First-principles data

[r2SCAN0] Sc2Co (I4/mcm): net magnetic moment μ = 0.02 μB/atom
[PBE0] Fe2As (P4/nmm): spin magnetic moment of Fe = 3.14 μ_B; vs measured: ordered moment 1.28 μB (for Fe, 290 K, Fe I site)
[TASK] MnPS3 (C2/m), r2SCAN+rVV10 optimized structure: theoretical energy band gap = 2.62 eV; vs measured: band gap 3.0 eV (monoclinic)
[rVV10] GdAlO3 perovskite (Pnma): bulk modulus B_0 = 185 GPa; vs measured: bulk modulus 191 GPa (orthorhombic perovskite, single crystal, single-crystal XRD)
[revPBE] dysprosium gallium garnet (Dy3Ga5O12): lattice parameter a = 12.495 angstrom; vs measured: a = 12.307 Å (garnet, 298 K)
[HSE06] α-Nb2C (Pnma): heat of formation = -0.66 eV per atom; vs measured: Nb2C (phase not stated): formation enthalpy -195 kJ/mol, or -0.6737 eV/atom (298 K)
[r2SCAN+D3] Ni3B (Pnma): lattice parameter a = 5.117 angstrom, cell parameter along the b axis = 6.530 angstrom, lattice constant c = 4.318 angstrom; vs measured: a = 5.227, b = 6.613, c = 4.39 Å (powder XRD, on the paper's own axes)
[PBE0] YbCd6 (I23): heat of formation = -0.21 eV per atom
[r2SCAN+rVV10, Reuss's bound at 300 K] gamma-CuI (F-43m): bulk modulus B_0 = 45 GPa; vs measured: bulk modulus 36.6 GPa (powder, high-pressure neutron diffraction)
[LDA] hexagonal MgB2: elastic stiffness constant C33 = 279 GPa, elastic stiffness constant C44 = 79.0 GPa, elastic stiffness constant C66 = 193 GPa
[revPBE] TmFeO3 (Pnma) (remark: of the electrons alone, at long wavelengths): refractive index (RI) = 3.25, refractive index anisotropy (Δn) = 0.192
[HLE17] B2 CsCl, r2SCAN+rVV10 optimized structure: theoretical minimum direct band gap = 6.68 eV; vs measured: band gap 8.3 eV
[HSEsol] CaCuP2O7 (P21/c): theoretical energy band gap = 4.22 eV
[BEEF-vdW] CuAu-type NbIr: elastic stiffness constant C33 = 426 GPa, elastic stiffness constant C44 = 132 GPa, elastic stiffness constant C66 = 47.0 GPa
[r2SCAN] Re2O7 (P212121): lattice parameter a = 5.472 angstrom, cell parameter along the b axis = 12.578 angstrom, lattice constant c = 15.384 angstrom; vs measured: a = 5.448, b = 12.508, c = 15.196 Å (diffraction, on the paper's own axes)
[r2SCAN+rVV10] δ-NaAsSe2: theoretical minimum direct band gap = 1.26 eV; vs measured: NaAsSe2 (Pc): optical gap 1.87 eV (roughly, from a Tauc plot that assumes a direct gap, at room temperature, by diffuse reflectance, on a powder)
[MS2] CsCl-type CsBr (Pm-3m) (remark: without LO-TO splitting): highest Γ-point phonon frequency = 66 cm^-1; vs measured: highest zone-centre phonon 76.39 cm⁻¹ (measured phonon dispersion)
[BLYP] BaZnOS (Cmcm): lattice parameter a = 4.034 angstrom, cell parameter along the b axis = 13.328 angstrom, lattice constant c = 6.274 angstrom; vs measured: a = 3.962, b = 12.854, c = 6.117 Å (240 K, diffraction, on the paper's own axes)
[LAK] Bi2Mo3O12 (P21/c) (remark: it relaxed far from the starting structure): cell volume per atom = 15.0 Å³ per atom; vs measured: volume 14.13 Å³/atom (296 K, diffraction)
[PBE0] BaGa2Ge2O8 (P21/c): static k value = 7.2; vs measured: static permittivity 7 (P21/a, ceramic, at ~13 GHz, 98% dense)
[HSE06] Y3Ga5O12 (Ia-3d): theoretical minimum direct band gap = 5.36 eV; vs measured: optical gap 5.93 eV (8 K, host exciton peak)
[HSEsol] D019 Sc3In: lattice parameter a = 6.336 angstrom, lattice constant c = 5.187 angstrom; vs measured: a = 6.42, c = 5.18 Å (X-ray diffraction)
[MS2] Mo5Ge3 (P63/mcm): lattice parameter a = 7.374 angstrom, lattice constant c = 5.094 angstrom
[revPBE+D3] NaCl-type BaSe: ω_TO(Γ) = 109 cm^-1; vs measured: zone-centre TO phonon 100 cm⁻¹